Relaxed structures from a DFT study of Zn on Mo's site in MoTe2 (P63/mmc)

They can include metastable forms and reference structures, such as a clean host or a free molecule. Learned potentials proposed many of the starting structures, and made any amorphous part.

A periodic cell (Mo17Te36Zn, charge -1, net moment 1 μB), relaxed in DD-RSH-CAM with forces of up to 0.21 eV/Å left:
54
Lattice="10.6266 0 0 5.3133 9.2029 0 0 0 14.1809" pbc="T T T"
Te 5.324 0.984 1.648
Te 1.851 0.866 1.714
Te 10.533 4.246 1.706
Te 8.907 7.193 1.7
Te 12.363 7.196 1.66
Te 7.079 4.097 1.767
Te 5.317 7.137 1.762
Te 3.491 4.063 1.869
Te 8.974 1.085 2.117
Mo 3.667 1.873 3.545
Mo 6.883 2.047 3.544
Zn 11.591 2.611 3.544
Mo 5.346 5.126 3.545
Mo 8.795 5.265 3.545
Mo 12.306 5.303 3.545
Mo 7.177 8.046 3.545
Mo 14.081 7.999 3.545
Mo 10.668 8.222 3.545
Te 8.973 1.088 4.973
Te 3.491 4.063 5.221
Te 7.08 4.096 5.321
Te 5.318 7.135 5.328
Te 1.851 0.864 5.373
Te 5.324 0.983 5.441
Te 10.534 4.245 5.385
Te 8.908 7.192 5.389
Te 12.364 7.195 5.43
Te 3.542 2.047 8.856
Te 7.09 2.045 8.859
Te 10.627 2.047 8.858
Te 5.309 5.11 8.853
Te 8.851 5.113 8.859
Te 12.399 5.111 8.853
Te 7.08 8.177 8.858
Te 10.627 8.183 8.868
Te 14.174 8.186 8.857
Mo 1.777 1.026 10.634
Mo 5.318 1.034 10.637
Mo 8.863 1.029 10.635
Mo 3.544 4.093 10.635
Mo 7.084 4.094 10.635
Mo 10.631 4.099 10.636
Mo 5.316 7.157 10.635
Mo 8.855 7.159 10.635
Mo 12.408 7.159 10.633
Te 3.54 2.047 12.417
Te 7.092 2.045 12.414
Te 10.628 2.046 12.412
Te 5.309 5.109 12.418
Te 8.85 5.112 12.412
Te 12.4 5.112 12.415
Te 7.082 8.177 12.411
Te 10.629 8.179 12.402
Te 14.172 8.185 12.411
